Simulation summary

rhombohedral Be₃CdS₃Se (R3m, No. 160) by DFT (r2SCAN) → static dielectric constant ε0 8.7
monoclinic ordered Ta₀.₅Nb₀.₅P (Pc, No. 7), (001) in-plane biaxial strain of +2% by DFT-PBEsol → unit cell dimension a 4.781 Å, b 4.782 Å, lattice parameter c 6.034 Å, ρ 8.804 g/cm3, average distance from each atom to its closest neighbor 2.522 Å, minimum first-shell distance around Ta 2.524 Å
monoclinic O₆TiY₃ (Cm, No. 8) by DFT-PBE → ⟨d⟩ from the Ti site to its 7 NNs 2.416 Å
monoclinic NbSi₄Ti₃ (Pm, No. 6) by DFT (LDA) → density of states within about 0.2 eV of the Fermi energy 0.458 states/eV per atom
CoO (R3m), -3% biaxial strain in the (0001) plane, other dimensions held by DFT-PBEsol (remark: doubtful: the cells may differ in a second way, such as a distortion that only some of them made, so their differences needn't come from the stated change) → net spin moment 0.00 Bohr magnetons per atom
InGaAlAs3 (P3m1), +1.8% shear strain between [0001] and [11-20] by GFN1-xTB (tight binding) → E(ε) − E(0) 0.299 meV per atom, σ_shear 0.227 GPa
trigonal ordered Sn₀.₂₅Si₀.₂₅Ge₀.₅ (P3m1, No. 156), uniaxially strained by +3% along [11̄00], zero transverse strain by MACE-MPA-0 (machine-learned potential) → E(ε) − E(0) 6.510 meV per atom, σ (uniaxial, tension positive) 2.637 GPa
SnSi6C7 (R3m) by SevenNet-0+D3(BJ) (machine-learned potential) → G_Hill 105.1 GPa, polycrystalline Young's modulus (Hill) 267.1 GPa, elastic stiffness c11 333.3 GPa, elastic stiffness c12 124.3 GPa, elastic stiffness c13 110.1 GPa, elastic stiffness c33 390.8 GPa
B11 CuTi, (110) in-plane biaxial strain of +1.5% by LAK → density of states within about 0.2 eV of the Fermi energy 0.549 states/eV per atom, average Fermi velocity 3.919 10⁵ m/s
FeRu (P4/mmm), +1% uniaxial strain along [100] by PW91+SOC (remark: doubtful) → density of states within about 0.2 eV of the Fermi energy 1.336 states/eV per atom, average Fermi velocity 4.441 10⁵ m/s
orthorhombic Ba₂O₉Sn₃Sr (Cmmm, No. 65) by DFT-PBE (remark: doubtful) → direction-averaged hole mass mh (harmonic mean) 0.989 m₀
tetragonal AgPtRu₄ (P4/mmm, No. 123) by DFT (LDA) (remark: doubtful: it includes the strain energy of another functional's geometry) → E_f 1.48 eV/atom
rhombohedral AlCo₂Rh (R3̄m, No. 166), at the lattice parameters of IrRhCo₂ by DFT-PBEsol (remark: doubtful) → net spin moment 0.70 Bohr magnetons per atom
orthorhombic Ca₃N₄SrZn₂ (Amm2, No. 38), (001) in-plane biaxial strain of +0.75% by DFT (r2SCAN) → cell volume per atom 17.1 Å^3/atom
Pd (Fm-3m) by WC → density of states within about 0.2 eV of the Fermi energy 2.140 states/eV per atom, average Fermi velocity 2.953 10⁵ m/s
monoclinic ordered In₀.₇₅Ga₀.₂₅N (Pm, No. 6) by HSE03 → computed smallest valence-to-conduction band gap at the same k-point 0.868 eV
Cd3ZnO4 (P-1), C2/m order by MACE-MPA-0 (machine-learned potential) → cell volume per atom 12.7 Å^3/atom
LiAuS2 (P-1), P-1 order with 46% unlike pairs by DFT-PBE → cell volume per atom 22.5 Å^3/atom
rocksalt TeY (Fm3̄m, No. 225) by PET-MAD-S 1.6 (machine-learned potential) → cell volume per atom 29.1 Å^3/atom; vs experiment: volume 28.30 Å³/atom (diffraction)
CdZn2S2Se (I-4m2), +2% uniaxial strain along [100] by optB88-vdW → cell volume per atom 23.5 Å^3/atom
tetragonal ordered Al₀.₇₅In₀.₂₅ (I4/mmm, No. 139), (001) in-plane biaxial strain of +2% by PET-OMat-S (machine-learned potential) → lowest ω_opt(Γ) (< 0 if imaginary) 122.3 cm⁻¹
orthorhombic AsIn₃Sb₂ (Imm2, No. 44) by DFT-PBEsol → E_f -0.10 eV/atom
CuTa3O8 (Pmmn) by SevenNet-l3i5 (machine-learned potential) → lowest ω_opt(Γ) (< 0 if imaginary) -114.0 cm⁻¹
trigonal ordered In₀.₃₇₅Ga₀.₆₂₅P (P3m1, No. 156) by DFT-PBE → direction-averaged hole mass mh (harmonic mean) 0.243 m₀
orthorhombic ordered Sn₀.₂₅Ge₀.₁₂₅Si₀.₆₂₅ (Cmm2, No. 35) by GFN1-xTB (tight binding) → G_Hill 31.68 GPa, polycrystalline Young's modulus (Hill) 82.69 GPa
rhombohedral Bi₂FeO₆Sc (R3, No. 146), +2% (0001) biaxial strain, out-of-plane dimension fixed by PBEsol+U → direction-averaged hole mass mh (harmonic mean) 1.308 m₀, largest on-site spin moment 4.204 μB, E(ε) − E(0) 11.54 meV per atom, average in-plane normal stress (+ tensile, − compressive) 6.790 GPa
orthorhombic Ag₂O₃Si (Cmcm, No. 63) by r2SCAN+rVV10 (remark: doubtful: it relaxed to a cell whose proportions differ from the given one's by over 8%) → cell volume per atom 14.0 Å^3/atom; vs experiment: Ag2O3Si (P212121): volume 13.35 Å³/atom (diffraction)
MgSc2PbO6 (P-6m2) by DFT-PBE → ρ 5.386 g/cm3, average distance from each atom to its closest neighbor 2.058 Å, unit cell dimension a 3.600 Å, lattice parameter c 11.47 Å, ⟨d⟩ from the Mg site to its 5 NNs 2.036 Å
MoReS3Se, sheet, -0.75% uniaxial strain along a shortest lattice vector by DFT (r2SCAN) (remark: doubtful) → workfunction 4.75 eV
hexagonal ordered Si₀.₅Ge₀.₅ (P6̄m2, No. 187), (101̄0) in-plane biaxial strain of -0.5% by DFT-PBE → computed smallest valence-to-conduction band gap at the same k-point 0.377 eV
cubic AlRu₂Ti (Fm3̄m, No. 225), at the lattice parameters of TiNi₂Al by DFT-PBE → computed band gap Eg 0.00 eV
monoclinic ordered HgS₀.₅Se₀.₅ (Cm, No. 8), (010) in-plane biaxial strain of +2.4% by DFT (LDA) → cell volume per atom 26.9 Å^3/atom